Calculated properties

* F₂Hg₂O₄S [C2/c]: HSE06+D3 calculated E_gap 2.70 eV
* Cu29O16 [R-3m]: r²SCAN calculated E_gap 0.00 eV
* AsMoSnV₂W₁₃ [I4mm], (001) surface: r²SCAN surface energy σ 0.38 J m⁻²
* MgZn3Te4 [I-42m]: r²SCAN electronic contribution to the dielectric constant from r2SCAN 7.00
* pseudobrookite-type MgO₅Ti₂: r²SCAN area-weighted mean surface energy from the Wulff construction 0.89 J m⁻², dominant facet family's share of the equilibrium crystal shape (ECS) area 51 %, flatness of the Wulff construction 1, particle elongation (Gibbs–Wulff construction) 1.14, ECS sphericity 0.86, ΔEf (5 nm particle) -3.186 eV per atom
* F₅KTe [P4/nmm]: r²SCAN bulk modulus B 15 GPa
* CaO₉V₄ [P4/n]: r²SCAN+U ΔEf -2.66 eV per atom
* Cu₂P₂Zr [P3̄m1], (011̄1) surface, slab: large: r²SCAN adsorption energy E_ads of H at the r2SCAN level 0.65 eV, CO adsorption energy (r2SCAN) -0.75 eV, atomic hydrogen adsorption energy minus CO adsorption energy from the r²SCAN meta-GGA 1.40 eV
* AgAsCaO₄ [Pnma]: HSE ΔEf -1.74 eV per atom
* CdCu₃In₃MgS₁₆Si₄ [Pc]: HSE calculated E_gap 2.74 eV
* ScZr2SnN2 [P63/mmc], (10-11) surface: r²SCAN surface energy σ 1.50 J m⁻²
* Ta2ReZn [Fm-3m], (331) surface: GGA-PBEsol vacuum work function 4.40 eV
* Cd₂MgSe₃ [Imm2]: r²SCAN+rVV10 bulk modulus B 53 GPa
* CaMoO4 [Ia-3d]: r²SCAN+U G-modulus 22 GPa, Young's modulus E 58 GPa; vs experiment: CaMoO4 (I41/a): Young's modulus = 103 GPa; CaMoO4 (tetragonal, I41/a): shear modulus = 40 GPa (single crystal, 298 K, Hill average of single-crystal constants, adiabatic, ultrasonic pulse)
* Ag₄AlGa₃Te₈ [P4̄], hydrogen interstitial: the study of a defect (r²SCAN+rVV10, against HSE06's band edges) E_form (mid-gap Fermi level, growth conditions favoring the defect) 1.89 eV
* BiMg3Al5Te9 [P1], gap: HSE06, wavelength: 589, thickness: 500: HSE06 (with r²SCAN's spin-orbit coupling added) calculated Eg (with SOC) 1.96 eV, calculated lowest direct gap minus fundamental gap (SOC included) 0.02 eV
* alpha-PbO2-type GeO₂ [Pbcn]: SCAN atomic volume 9.2 Å3/atom; vs experiment: GeO2 (P42/mnm): volume = 9.26 Å³/atom (diffraction)
* Ag₂Hg₂S₅Si [C2]: G0W0 with spin-orbit coupling calculated E_gap 1.49 eV
* CaLiMo₆NaSe₈ [P1]: r²SCAN ΔEf -0.93 eV per atom
* CaDyO₄Sc [Pnma]: HSE (remark: 4f levels left out) calculated lowest direct bandgap 5.05 eV, calculated Eg (with SOC) 5.04 eV
* BaN₂Sn [R3̄m]: r²SCAN atomic volume 15.9 Å3/atom
* Ge₂Ta [Fddd]: r²SCAN crystallographic density Dx 11.15 g cm⁻³, formation energy ΔEcp relative to the most competing phases 73 meV atom⁻¹, cohesive energy 5.39 eV per atom, D(EF) 0.32 per eV per atom; vs experiment: Ge2Ta (CrSi2 type, P6222): density = 11.392 g/cm³ (X-ray density)
* B₃₂Co₃Mn₅ [P2/m]: r²SCAN ΔEf -0.15 eV per atom
* BiInTe₂ [R3̄m]: HSE06 with spin-orbit coupling calculated E_gap 0.15 eV